| crystal | space group | system | theory | remark | heat of formation [eV/atom] | experimental value |
|---|---|---|---|---|---|---|
| HfSiO4 | P312, #149 | - | SevenNet-0+D3(BJ) (machine-learned potential) | - | -3.07 | HfSiO4 (I41/amd): formation enthalpy = -2050 kJ/mol (powder, 298 K, drop solution calorimetry) |
| Sc2CO5 | Imm2, #44 | - | r2SCAN | doubtful: it includes the strain energy of another functional's geometry | -2.67 | - |
| Hg2SnBr6 | - | sheet | PET-OMAD-S (machine-learned potential) | - | -0.66 | - |
| NaCl-type CdSe | - | - | PET-MAD-S 1.6 (machine-learned potential) | - | -0.66 | CdSe (α, P63mc): formation enthalpy = -142 kJ/mol (298.15 K, third-law evaluation of vapour pressures, Knudsen torsion effusion) |
| TmFeGe | Pmc21, #26 | - | PBE | - | -0.52 | - |
| AlB3N3P | Pmm2, #25 | - | LDA | doubtful: it includes the strain energy of another functional's geometry | -0.72 | - |
| Pd4GeSi3 | Pm, #6 | - | PBE | - | -0.51 | - |
| MgMnSe2 | P-4m2, #115 | - | SevenNet-0+D3(BJ) (machine-learned potential) | - | -0.81 | - |
| Ga2PAs | P3m1 | P3m1 order with 33% unlike pairs | r2SCAN+D3(BJ) | - | -0.47 | - |
| RuCu3 | Pmmm, #47 | - | PBE | - | 0.21 | - |
| InBiC3N6 | R3c, #161 | - | r2SCAN | - | 0.06 | - |
| NbAs2 | Pa-3, #205 | - | PBEsol | doubtful: it includes the strain energy of another functional's geometry | 0.23 | - |
| ScInO3 | R32, #155 | - | PBEsol | - | -2.62 | - |
| Mg2SnSe3 | P-3m1 | - | SevenNet-0 (machine-learned potential) | - | -0.92 | - |
| Co4GeTi | P-6m2, #187 | - | MACE-MPA-0 (machine-learned potential) | - | -0.17 | - |
| BiRuO3 | P4mm, #99 | - | PBE | doubtful: it includes the strain energy of another functional's geometry | -0.68 | - |
| Ga2AlN3 | P3m1 | P3m1 order with 33% unlike pairs | optB88-vdW | doubtful: it includes the strain energy of another functional's geometry | -1.08 | - |
| LaAuTi2O6 | P4/mmm, #123 | - | r2SCAN+D3(BJ) | - | -2.87 | - |
| Na6SiSe | P-6m2 | - | PBEsol | - | -0.28 | - |
| Pb4C3Ge | P-4m2 | - | PET-OMat-S (machine-learned potential) | - | 1.20 | - |
| HgSn4S5 | I4/mmm, #139 | - | SevenNet-l3i5 (machine-learned potential) | - | -0.33 | - |
| Hf2TiCN2 | P-3m1 | - | SevenNet-0 (machine-learned potential) | - | -1.54 | - |
| CrIr3Si4 | R3 | - | PET-OMat-S (machine-learned potential) | - | -0.48 | - |
| Ga3P2N | Cmc21, #36 | - | PBEsol | - | -0.38 | - |